Pb2SeTe (P3m1), on the lattice of Hg2SeTe by PBE0 -> theoretical energy gap 0.00 eV [experiment: unstrained PbSe0.5Te0.5 (alloy, Fm-3m): band gap 0.3 eV (300 K, optical gap)]
Nowotny–Juza lithium zinc phosphide, -1% biaxial strain in the (001) plane by HSE06@PBE -> theoretical energy gap 1.91 eV [experiment: unstrained LiZnP (half-Heusler, F-43m): band gap 2.04 eV]
ordered Hg0.25Zn0.75S (Pm), +2% biaxial strain in the (010) plane by PBEsol -> theoretical energy gap 0.89 eV
HfZrTi2O8 (Cmm2) by HSE06 -> theoretical energy gap 3.76 eV